In2AlP2Sb (Imm2) was studied in PW91, where its theoretical Eg equals 0.32 eV.
Within r2SCAN+D3(BJ), H5AsP2O10 (P-1) is found to have a theoretical Eg of 5.05 eV.
Within GGA-PBE, a Cd5S3Se2(11-20) slab (R3m) (8.5 Å thick layer) is found to have a theoretical Eg of 1.52 eV.
a GST-124(10-11) slab (R-3m) (3.8 Å thick layer) was studied in r²SCAN, where its theoretical Eg equals 0.00 eV.
ScAu2In (Fm-3m) was studied in r²SCAN, where its theoretical Eg equals 0.00 eV.
The (001) surface of RuPdSi2 (P21) (14.2 Å film) was studied in HSE, where its theoretical Eg equals 0.00 eV.
Within HSE06@PBE, Cd2HgS2Se (P3m1) is found to have a theoretical Eg of 0.96 eV.
a rutile hafnium(IV) oxide(001) slab (9.6 Å thick layer) was studied in GGA-PBEsol, where its theoretical Eg equals 3.98 eV. When bulk HfO2 (phase not stated) is measured, the band gap is 5.65 eV (indirect).
LiAgTa2O6 (R32) was studied in HSE06@PBE, where its theoretical Eg equals 3.92 eV.
Within r2SCAN+rVV10, Ti2CTe2 (Fmmm) is found to have a theoretical Eg of 0.00 eV.
Within GGA-PBEsol, an Al2Cu(001) slab (P2/m) (13.1 Å thick layer) is found to have a theoretical Eg of 0.00 eV. Experimentally, bulk Al2Cu (Al2Cu type, I4/mcm) has a band gap of 0 eV (a metal, no gap).
Within HSE, a sheet of Ge4H (with Br for the outermost H) is found to have a theoretical Eg of 0.91 eV.
a ScAl5N6(010) slab (C2/m) (8.8 Å thick layer) was studied in r²SCAN, where its theoretical Eg equals 1.15 eV.
a Ga3PAsSb(11-20) slab (P3m1) (6.1 Å thick layer) was studied in GGA-PBEsol, where its theoretical Eg equals 0.15 eV.
MgZn3S2Se2 (P3m1) was studied in HSE06@PBE, where its theoretical Eg equals 2.62 eV.
Within GGA-PBE, the (0001) surface of SiGe (R-3m) (6.5 Å film, hydrogen-capped) is found to have a theoretical Eg of 1.32 eV. In experiments on Si0.5Ge0.5 (alloy, amorphous), the optical gap is 1.45 eV (film, hydrogenated a-Si,Ge:H, about 50 at.% Ge, glow discharge, Tauc plot).
Te (Cmmm) was studied in optB88-vdW, where its theoretical Eg equals 0.00 eV. In experiments on Te (P3221), the band gap is 0.33 eV.
Within PBE0, ZrSi2N4 (Pm) is found to have a theoretical Eg of 4.04 eV.
Within HSE06@PBE, Mg4Te3Se (P-43m) is found to have a theoretical Eg of 2.83 eV.
ZrSeTe (P3m1) was studied in PBE+D3(BJ), where its theoretical Eg equals 0.00 eV.
The (101) surface of beta-BaZn2As2 (I4/mmm) (11.7 Å film) was studied in PBE+D3(BJ), where its theoretical Eg equals 0.39 eV. Experiment gives bulk BaZn2As2 (tetragonal ThCr2Si2-type (beta), I4/mmm) a band gap of 0.23 eV (ceramic, four-probe dc conductivity).
Within HSE, CsScMoWO8 (P3m1) is found to have a theoretical Eg of 5.33 eV.
Within r²SCAN, the (010) surface of LiNb2O5 (Pmmn) (6.1 Å film) is found to have a theoretical Eg of 0.00 eV.
Within GGA-PBEsol, a MgZn2O3(001) slab (Immm) (13.5 Å thick layer) is found to have a theoretical Eg of 0.89 eV. As measured, MgZn2O3 (alloy, P63mc) has a band gap of 3.99 eV (film, optical transmission).
Within GGA-PBE, a (11-20) film of HfNbC2 (about 8 Å thick ({110} on the underlying cubic axes), with Ta for the outermost Nb) is found to have a theoretical Eg of 0.00 eV.
The (11-20) surface of ZrSiC2 (P3m1) (8.2 Å film) was studied in GGA-PBEsol (remark: doubtful: the cells may differ in a second way, such as a distortion that only some of them made, so their differences needn't come from the stated change), where its theoretical Eg equals 0.41 eV.
Within GGA-PBE, a (100)-oriented slab of TiNbO4 (film thickness ca. 10 Å, Miller indices {110} referred to the underlying tetragonal lattice) is found to have a theoretical Eg of 0.00 eV.
The (100) surface of Li2ScInO4 (I-4m2) (4.2 Å film) was studied in HSE, where its theoretical Eg equals 3.78 eV.
A two-dimensional structure of Bi2Sb2Se3Te3 (Cm) (1 layer thick) was studied in PBE+D3, where its theoretical Eg equals 0.84 eV.
WMoN (I4_1md) was studied in DFT-LDA, where its theoretical Eg equals 0.00 eV.
Within HSE06@PBE, C (Ia-3) is found to have a theoretical Eg of 3.47 eV. In experiments on C (diamond, Fd-3m), the band gap is 5.45 eV.
Within GGA-PBE, Sc3B2AlN6 (Cm) is found to have a theoretical Eg of 1.25 eV.